tetragonal ordered Mg0.5Cd0.5S (P-4m2, No. 115)
functional: vdW-DF-cx
volume: 23.8 Å³ per atom

trigonal SrRu2O6 (P-31m, No. 162), -3% biaxial strain in the (0001) plane
functional: PET-MAD-S 1.6+D3(BJ) (machine-learned potential)
volume: 13.2 Å³ per atom

hexagonal NbAu2 (P6/mmm, No. 191), at 4 GPa
functional: PET-OMAD-S (machine-learned potential)
volume: 16.5 Å³ per atom
experimental value: NbAu2 (P6/mmm) at ambient pressure: volume 16.69 Å³/atom (diffraction)

CsNaLiTaS4 (I-4)
functional: MACE-MPA-0 (machine-learned potential)
volume: 28.8 Å³ per atom